Simulation summary

compound  space group  case  lab value  theory  remark  result
Sr3ScRhO6  R-3c  In substituting for Sr, 1 in 12  -  HSE06  -  computed widest band gap in the vicinity of the Fermi level 1.608 eV; computed HOMO-LUMO energy gap ΔE$_{HL}$ 1.026 eV; net spin magnetization integrated over the cell 1 μ_B; largest single-site spin moment (m$_{max}$) 0.231 μ_B
orthorhombic LaGaO3  Pnma  Eu substituting for La, 1 in 8  undoped LaGaO3 (orthorhombic perovskite, Pnma): band gap 4.4 eV  HSE06  doubtful  computed widest band gap in the vicinity of the Fermi level 2.835 eV
BiO2  P-1  Pd substituting for Bi (6-fold site), 1 in 12  undoped BiO2 (C2/c): optical gap 2.0 eV (at an unstated temperature)  HSE06  -  computed widest band gap in the vicinity of the Fermi level 1.446 eV; computed HOMO-LUMO energy gap ΔE$_{HL}$ 0.251 eV; net spin magnetization integrated over the cell 1 μ_B; largest single-site spin moment (m$_{max}$) 0.181 μ_B
K2BaThS4  P2/m  neutral Kr interstitial, 32-atom cell  -  PBEsol  -  computed widest band gap in the vicinity of the Fermi level 2.278 eV; computed HOMO-LUMO energy gap ΔE$_{HL}$ 2.278 eV
NaLa2NbO6  R3  -  -  DD-r2SCANH  -  computed widest band gap in the vicinity of the Fermi level 6.326 eV; computed HOMO-LUMO energy gap ΔE$_{HL}$ 6.326 eV
palladium tin sulfide PdSnS$_4$  P2/m  -  -  HSE06+D3(BJ)  -  computed widest band gap in the vicinity of the Fermi level 0.621 eV; computed HOMO-LUMO energy gap ΔE$_{HL}$ 0.621 eV
Cu$_2$ScYO$_2$Se$_2$  P4mm  neutral Se vacancy defect (site 1 of 2), 32-atom supercell  -  HLE16  -  computed widest band gap in the vicinity of the Fermi level 0.515 eV; computed HOMO-LUMO energy gap ΔE$_{HL}$ 0.515 eV
neptunium oxide NpO$_2$  Fm$\bar{3}$m  -  NpO2 (Fm-3m): band gap 2.85 eV (film, 295 K, optical absorption)  r2SCAN  -  computed widest band gap in the vicinity of the Fermi level 0.711 eV; computed HOMO-LUMO energy gap ΔE$_{HL}$ 0.711 eV
W2Mo2S5Se3  Cm  -  -  HSE06+D3(BJ)  -  computed widest band gap in the vicinity of the Fermi level 1.292 eV; computed HOMO-LUMO energy gap ΔE$_{HL}$ 1.292 eV
LaBaNO  Pmc2$_1$  neutral O vacancy defect, 32-atom supercell  -  r2SCAN0  -  computed widest band gap in the vicinity of the Fermi level 1.772 eV; computed HOMO-LUMO energy gap ΔE$_{HL}$ 1.772 eV
H6Cu3ZnO6Cl2  P-3m1  -  -  HSE06  -  computed widest band gap in the vicinity of the Fermi level 3.796 eV; computed HOMO-LUMO energy gap ΔE$_{HL}$ 3.796 eV; largest single-site spin moment (m$_{max}$) 0.769 μ_B
YCu2BiO2Se2  P4mm  Ti substituting for Y, 1 in 4  -  HSE06  -  computed widest band gap in the vicinity of the Fermi level 1.302 eV; computed HOMO-LUMO energy gap ΔE$_{HL}$ 1.302 eV; net spin magnetization integrated over the cell 1 μ_B; largest single-site spin moment (m$_{max}$) 0.839 μ_B
pseudolyonsite (V$_2$Cu$_3$O$_8$)  -  Se dopant on an O site (site 2 of 4), 1-in-16 replacement  undoped V2Cu3O8 (phase not stated): band gap 2.28 eV (hydrothermal synthesis with PVP)  B3PW91  not the ground state; doubtful  computed widest band gap in the vicinity of the Fermi level 1.986 eV
rocksalt PbPo  -  -  -  TPSS  -  computed widest band gap in the vicinity of the Fermi level 0.446 eV; computed HOMO-LUMO energy gap ΔE$_{HL}$ 0.446 eV
AgH2SO5  P-1  neutral Ag vacancy (site 2 of 2), 36-atom cell  -  HSE06  doubtful: the cells may be in different spin or electronic states, so their differences needn't come from the stated change  computed widest band gap in the vicinity of the Fermi level 4.226 eV
BaO$_8$Cl$_2$  Fddd  neutral O vacancy defect (2-fold site), 44-atom supercell  -  MVS  -  computed widest band gap in the vicinity of the Fermi level 6.547 eV; computed HOMO-LUMO energy gap ΔE$_{HL}$ 6.547 eV
Sr2SnO4  Cmce  Pd substituting for Sn, 1 in 4  undoped Sr2SnO4 (Cmce): optical gap 4.6 eV (roughly, at an unstated temperature, by optical absorption)  r2SCAN  -  computed widest band gap in the vicinity of the Fermi level 2.169 eV; computed HOMO-LUMO energy gap ΔE$_{HL}$ 2.169 eV
SeO$_2$  Pmc2$_1$  Pb dopant on a Se site (site 2 of 2), 25% Pb doping  -  QSGW  -  computed widest band gap in the vicinity of the Fermi level 2.994 eV; computed HOMO-LUMO energy gap ΔE$_{HL}$ 2.994 eV
CaGa4O7  C2/c  Zn substituting for Ga (site 2 of 2), 1 in 8  -  r2SCAN0  -  computed widest band gap in the vicinity of the Fermi level 3.347 eV; computed HOMO-LUMO energy gap ΔE$_{HL}$ 1.778 eV; net spin magnetization integrated over the cell 1 μ_B; largest single-site spin moment (m$_{max}$) 0.630 μ_B
BeAg2GeSe4  I-4  Cl substituting for Se, 1 in 16  -  RS-DDH  -  computed widest band gap in the vicinity of the Fermi level 0.844 eV; computed HOMO-LUMO energy gap ΔE$_{HL}$ 0.844 eV; net spin magnetization integrated over the cell 1 μ_B; largest single-site spin moment (m$_{max}$) 0.224 μ_B
zirconium sulfide ZrS$_2$  C2/m  Se dopant on a S site (site 2 of 3), 8.33% Se doping  undoped ZrS2 (phase not stated): band gap 1.7 eV (bulk)  HSE06  -  computed widest band gap in the vicinity of the Fermi level 1.710 eV; computed HOMO-LUMO energy gap ΔE$_{HL}$ 1.710 eV
cesium lanthanum cadmium telluride CsLaCdTe$_3$  Cmcm  neutral Te vacancy defect (4-fold site), 36-atom supercell  -  PBEsol  -  computed widest band gap in the vicinity of the Fermi level 1.303 eV; computed HOMO-LUMO energy gap ΔE$_{HL}$ 1.303 eV
hafnium titanium sulfide Hf$_4$TiS$_{10}$  P$\bar{3}$m1  neutral Hf vacancy defect (site 1 of 2), 45-atom supercell  -  HSE06+D3(BJ)  -  computed widest band gap in the vicinity of the Fermi level 1.228 eV; computed HOMO-LUMO energy gap ΔE$_{HL}$ 1.228 eV
Sr2CdO3  Imm2  -  -  HSE06  -  computed widest band gap in the vicinity of the Fermi level 2.871 eV; computed HOMO-LUMO energy gap ΔE$_{HL}$ 2.871 eV
Sr2TeI2  P-3m1  Sb substituting for Te, 1 in 7  -  HSE06+D3(BJ)  -  computed widest band gap in the vicinity of the Fermi level 2.185 eV; computed HOMO-LUMO energy gap ΔE$_{HL}$ 0.650 eV; net spin magnetization integrated over the cell 1 μ_B; largest single-site spin moment (m$_{max}$) 0.447 μ_B
cadmium mercury zinc sulfide Cd$_3$Hg$_4$ZnS$_8$  Pm  neutral S vacancy defect (site 3 of 8), 32-atom supercell  -  HSE06  -  computed widest band gap in the vicinity of the Fermi level 1.699 eV; computed HOMO-LUMO energy gap ΔE$_{HL}$ 1.699 eV
CuRb$_2$Cl$_2$Br$_2$  P2$_1$/c  Ag dopant on a Cu site, 1-in-4 replacement  undoped CuRb2Cl2Br2 (Cmce): optical gap 1.88 eV (powder, called the band gap by the source)  r2SCAN  doubtful: the moment doesn't fit the electron count, so bands are partly filled on this k-mesh  computed widest band gap in the vicinity of the Fermi level 3.143 eV; computed HOMO-LUMO energy gap ΔE$_{HL}$ 0.000 eV
Na3BS3  C2/c  P substituting for S (site 2 of 2), 1 in 12  -  LDA  doubtful  computed widest band gap in the vicinity of the Fermi level 1.274 eV
zincblende BeSe  -  Sn dopant on a Be site, 1-in-16 replacement  undoped BeSe (F-43m): band gap 4.2 eV  GW (G₀W₀@r2SCAN)  doubtful  computed widest band gap in the vicinity of the Fermi level 1.635 eV
zircon-type ScVO4  I41/amd  Nb substituting for Sc, 1 in 6  undoped ScVO4 (I41/amd): optical gap 3.49 eV (77 K, lowest band of the luminescence excitation spectrum)  r2SCANh  -  computed widest band gap in the vicinity of the Fermi level 3.336 eV; computed HOMO-LUMO energy gap ΔE$_{HL}$ 0.337 eV
Ba$_2$SiSe$_4$  P2$_1$/m  Ge dopant on a Si site, 1-in-4 replacement  -  HSE06  -  computed widest band gap in the vicinity of the Fermi level 2.913 eV; computed HOMO-LUMO energy gap ΔE$_{HL}$ 2.913 eV
rhombohedral PbCsF$_3$  -  neutral Pb vacancy defect, 30-atom supercell  -  DD-RSH-CAM  doubtful  computed widest band gap in the vicinity of the Fermi level 3.323 eV